First-principles data

When CrB-type NbB is calculated with revPBE+D3, the volume is 11 A^3/atom. In experiments on it, the volume is 11.39 Å³/atom (diffraction). When rhombohedral B4C is calculated with PBE0 (remark: of the electrons alone, at long wavelengths), the refr. index is 2.68 and the double refraction is 0.252. Experimentally, it has a refractive index of 3.19 (at 18500 nm). We ran r2SCAN-L on γ′-Fe4N (space group Pm-3m, cubic) and found that its cell length a is 3.801 Å. Experimentally, it has a = 3.803 Å (cubic). We ran rVV10 on Mn3Ta2O8 (space group I4_1/a, tetragonal) (remark: in its own antiferromagnetic order) and found that its total magnetic moment per atom is 0.0 Bohr magnetons per atom. When CaCu5-type LaNi5 (space group P6/mmm) is calculated with GGA-PBE, the elastic modulus C33 is 260 GPa, the elastic modulus C44 is 61.9 GPa and the elastic modulus C66 is 47.4 GPa. When it is measured, the C33 is 230 GPa (hexagonal) and the C44 is 59.9 GPa (hexagonal). We ran r2SCAN+D3 on FeSiO3 (space group Pbca) (remark: D3 may have made this false; in its own antiferromagnetic order) and found that its total magnetic moment per atom is 0.0 Bohr magnetons per atom. We ran r2SCAN+D3 on L12 ZrRh3 (space group Pm-3m, cubic) and found that its cell length a is 3.911 Å. In the lab, it shows a = 3.928 Å (Cu3Au-type, zirconium-rich end of homogeneity range). We ran B3LYP on Cu2CoSnS4 (space group I-42m) (remark: in its own antiferromagnetic order) and found that its total magnetic moment per atom is 0.0 Bohr magnetons per atom. We ran r2SCANh on Nd3Ga3Ge2O10S3 (space group P-62c, hexagonal) and found that its E_f is -2.4 eV/atom. We ran PBE+D3 on schafarzikite (FeSb2O4) (remark: D3 may have made this false) and found that its E_f is -1.2 eV/atom. We ran r²SCAN on TlSe-type TlS and found that its crystal cohesive energy is 2.83 eV/atom. We ran MS2 on Tl2CdSnSe4 (space group I-42m, tetragonal) and found that its cell length a is 8.068 Å and its c is 6.878 Å. When it is measured, a = 8.049, c = 6.857 Å (polycrystal, powder X-ray diffraction). When K2Cd(CN)4 (space group Fd-3m) is calculated with r2SCAN+rVV10, the crystal cohesive energy is 4.94 eV/atom. When K3YF6 (space group P2_1/c, monoclinic) is calculated with B3LYP (remark: the highest of several in any direction), the νLO(Γ) is 459 cm^-1. We ran r²SCAN on LiBO2 (space group P21/c) and found that its crystal cohesive energy is 5.88 eV/atom. We ran r2SCAN+rVV10 on tetragonal CeC2 (remark: in its own antiferromagnetic order) and found that its total magnetic moment per atom is 0.0 Bohr magnetons per atom.